At the r²SCAN level, MgMn2O5Sn2 (space group Cm, #8) (remark: not the ground state) shows a magnetic moment per atom of 1.00 μ_B/atom. At the SCAN+rVV10 level, CuFePdPt (space group F-43m, #216) shows a magnetic moment per atom of 0.98 μ_B/atom. According to PBEsol, Al3Ti5 (space group I4/mcm, #140) has a magnetic moment per atom of 0.25 μ_B/atom. At the r²SCAN level, Ni5Pt4 (space group I4/mmm, #139) (ε_biax = +0.8% in the (001) plane) shows a magnetic moment per atom of 0.62 μ_B/atom. According to PBEsol, Fe3Mn4Pt (space group Fmmm, #69) (lattice parameters set to Mn4Fe3Ni values) has a magnetic moment per atom of 1.59 μ_B/atom. At the AM05 level, GeMn6Zn (space group P-6m2, #187) shows a magnetic moment per atom of 0.75 μ_B/atom. At the PBEsol level, Nd2Co2Al (space group Immm) (remark: doubtful) shows a magnetic moment per atom of 1.21 μ_B/atom. According to HLE17, cubic perovskite FeO3Sr (space group Pm-3m, #221) has a magnetic moment per atom of 0.80 μ_B/atom. Experiment gives it a saturation moment per atom of 0.7 μB (in a saturating field, 4 K, pulsed-field magnetization along [111]). According to GAM, thortveitite-type Mn2O7V2 (ε_biax = -0.8% in the (001) plane) has a magnetic moment per atom of 0.91 μ_B/atom. According to r2SCAN-L, CoNi5 (space group P4/mmm, #123) (ε_biax = +0.5% in the (001) plane) has a magnetic moment per atom of 0.81 μ_B/atom. At the optB88-vdW level, Fe8MnPd4Pt3 (space group P4mm, #99) shows a magnetic moment per atom of 1.75 μ_B/atom. At the LDA+U level, RbFeGaF6 (space group P312) (+2.4% shear strain between [0001] and [1-100]) shows a magnetic moment per atom of 0.44 μ_B/atom. At the r²SCAN level, Co4PtTi5 (space group P4/mmm, #123) shows a magnetic moment per atom of 0.32 μ_B/atom. At the PBEsol+SOC level, WCo4Al (space group F-43m) (remark: doubtful) shows a magnetic moment per atom of 0.22 μ_B/atom. At the BLYP level, MnSnTe4Tl2 (space group I-42m, #121) (ε_biax = +2% in the (001) plane) shows a magnetic moment per atom of 0.00 μ_B/atom. At the HSE06 level, BiF6Mn (space group R-3, #148) shows a magnetic moment per atom of 0.50 μ_B/atom.